DFT results

[DD-r²SCANH with spin-orbit coupling] Zn4PS2Br (space group I-42m, #121): computed band gap = 3.2 eV
[r²SCAN] Sr2ZnGaAsO3 (space group P4/nmm, #129): computed band gap = 0.5 eV
[HSE] Ag2HgSnTe4 (space group I-42m, #121): computed band gap = 0.3 eV
[r²SCAN+U] NiTeO3 (space group Pbca): computed band gap = 3.1 eV
[HSE] Sc4Sn3O12 (space group P-1): computed band gap = 4.5 eV
[HSE] HgIn4Ge4Si5As6 (space group Cc, #9): computed band gap = 0.9 eV
[HSE] Mg34SiTe36 (space group Pm, #6): computed band gap = 1.7 eV
[DD-RSH-CAM with spin-orbit coupling] Cu4Al4TeS7 (space group Pm): computed band gap = 1.8 eV
[r²SCAN] KSnP (space group P63mc, #186): computed band gap = 1.2 eV
[r²SCAN] Sc3InS6 (space group R3, #146): computed band gap = 1.8 eV
[r²SCAN+rVV10] CuCd(OH)Cl2 (space group P-3m1): computed band gap = 0.7 eV
[r²SCAN] TiWGe2Sb2 (space group P4mm): computed band gap = 0.0 eV
[DD-r²SCANH with spin-orbit coupling] YBi2O4I (space group P4/mmm): computed band gap = 2.3 eV
[HSE] BiScO3 (space group Pnma, #62): computed band gap = 3.2 eV
[HSE] YRhTe (space group F-43m, #216): computed band gap = 1.0 eV
[HSE] SbB3Se6 (space group P-1, #2): computed band gap = 2.6 eV
[HSE] GaAl3N4 (space group Cmcm, #63): computed band gap = 4.7 eV; vs experiment: GaAl3N4 (alloy, P63mc): band gap = 5.2 eV (film, doped, 295 K, photoluminescence)
[DD-RSH-CAM with spin-orbit coupling] GeNF (space group P-3m1, #164): computed band gap = 6.3 eV
[r²SCANh] Ti15Sn4WO40 (space group P1, #1): computed band gap = 0.9 eV
[HSE] AgAl2F7 (space group Imma, #74): computed band gap = 5.0 eV
[HSE] Zn2Sn5P8 (space group P-42m, #111): computed band gap = 1.3 eV
[G0W0 with spin-orbit coupling] Cs2SeS (space group P21/c): computed band gap = 3.7 eV
[HSE] KBa7Bi3Se3 (space group R3, #146): computed band gap = 1.5 eV
[HSE] Y2Te3 (space group Fddd, #70): computed band gap = 1.2 eV
[r²SCAN] NiIr3Pt3Au3 (space group R-3m): computed band gap = 0.0 eV
[DD-r²SCANH with spin-orbit coupling] Hg3W8Se16 (space group P-3m1, #164): computed band gap = 1.5 eV
[HSE] CaAg2MgF6 (space group P21/c, #14): computed band gap = 4.3 eV
[r²SCAN+rVV10] Rb2PtGe2 (space group P-1, #2): computed band gap = 0.0 eV
[HSE06 with spin-orbit coupling] RbNaCu2Te2 (space group P-3m1, #164): computed band gap = 1.4 eV
[DD-RSH-CAM with spin-orbit coupling] BaAl2Si2O8 (space group P-3, #147): computed band gap = 9.5 eV
[r²SCAN+rVV10] BaHgZn3Te5 (space group P213, #198): computed band gap = 1.0 eV
[HSE] In3Sb4Se3 (space group P-3m1, #164): computed band gap = 0.5 eV